Computed values

ZnO
functional: PET-OMat-S (machine-learned potential)
average volume per atom: 12.4 Å³/atom
measured: volume = 11.90 Å³/atom (293 K, diffraction)

Ti2HfMoC4 (space group P2/m)
functional: r2SCAN-L
electronic density of states near the Fermi level (within about 0.2 eV): 0.382 states/eV per atom

Y3H3I2ClBr3 (space group Cm)
functional: HSE06+D3(BJ)
calculated bandgap energy: 4.26 eV

TiRu2NiAl2 (space group Cmmm), fixed TiRu2RhAl2 cell
functional: DFT (r2SCAN)
mean NN distance: 2.572 Å
mean distance between the nickel site and the 8 closest atoms: 2.602 Å

Rb4AgH5 (space group R-3m), fixed Rb4KH5 cell
functional: GW (G₀W₀@r2SCAN)
calculated bandgap energy: 2.47 eV

GaAl4PAs4 (space group Imm2)
functional: DFT-PBEsol
remark: without LO-TO splitting
ω_max(Γ): 423 cm-1

Bi4SeTe5 (space group R-3m), +0.8% [1-100] uniaxial strain
functional: r2SCAN+rVV10
cell parameter a: 4.371 Å
unit-cell edge length c: 62.00 Å
ρ_calc: 7.579 g/cm3
mean NN distance: 3.078 Å
shortest Se–neighbor distance in the first coordination shell: 3.103 Å
maximum first-shell bond length around selenium: 3.109 Å

VSe (space group P63/mmc), -2.4% biaxial strain in the (0001) plane, other dimensions held
functional: hybrid DFT (HSE06)
remark: not the ground state; doubtful
calculated bandgap energy: 1.13 eV

AgCd2InO4 (space group I-42m)
functional: SCAN+rVV10
average volume per atom: 16.2 Å³/atom

Ti3Zn2In (space group Cmmm)
functional: DFT-PBEsol
total magnetic moment per atom: 0.01 μB/atom

B2Al4AsSb5 (space group P3m1), +2.25% shear strain between [0001] and [1-100]
functional: DFT-PBEsol
frequency of the lowest Γ-point optical mode (negative values denote imaginary frequencies): 31.16 cm-1

Cu3Zn (space group P-6m2)
functional: DFT (r2SCAN)
(ρλ)_ab: 7.424 10⁻¹⁶ Ω m²
product of resistivity and electron mean free path along the c direction: 7.463 10⁻¹⁶ Ω m²

SrMgGa2 (space group R3m)
functional: DFT (r2SCAN)
product of resistivity and electron mean free path along the c direction: 15.41 10⁻¹⁶ Ω m²

Ag3PS4 (space group P-43m)
functional: hybrid DFT (HSE06)
frequency of the lowest Γ-point optical mode (negative values denote imaginary frequencies): 18.78 cm-1

AuGeP (space group P3m1)
functional: DFT-PBEsol
ρ_calc: 9.669 g/cm3
mean NN distance: 2.520 Å
cell parameter a: 3.586 Å
unit-cell edge length c: 4.636 Å
mean distance between the phosphorus site and the 6 closest atoms: 2.535 Å

CaF2-type PtGa2, +1% [001] uniaxial strain
functional: DFT (r2SCAN)
bulk resistivity at room temperature: 11.1 μΩ-cm
measured: unstrained PtGa2 (Fm-3m): resistivity = 19.05 μΩ cm (single crystal, 293 K, four-probe)

In4AlSbP4 (space group Imm2)
functional: r2SCAN+D3(BJ)
hole effective mass (harmonic mean over directions): 0.198 m_e
E_mix (ref. In4AlSb5 and In4AlP5, both Imm2): 27.91 meV/atom

PtSSe (space group R-3m), +5.4% shear strain between [1-100] and [0001]
functional: optB88-vdW
calculated minimum direct band gap: 0.747 eV

MnFe7 (space group Fm-3m)
functional: DFT (r2SCAN)
largest single-site spin moment (m_max): 3.567 μ_B

Ca2AuGa3 (space group Cm)
functional: DFT (LDA)
electronic density of states near the Fermi level (within about 0.2 eV): 0.435 states/eV per atom

CaBiAlO4 (space group C2/m)
functional: DFT-PBEsol
highest phonon frequency at q = 0 for the cell used in the calculation: 757.5 cm-1

Y3InN (space group Pm-3m)
functional: rMS-RPBEl
electronic density of states near the Fermi level (within about 0.4 eV): 0.379 states/eV per atom

WTi5 (space group C2/m)
functional: DFT (r2SCAN)
remark: without LO-TO splitting
ω_max(Γ): 270 cm-1

BaHfAu2Ga2 (space group Amm2)
functional: SevenNet-l3i5 (machine-learned potential)
average volume per atom: 23.7 Å³/atom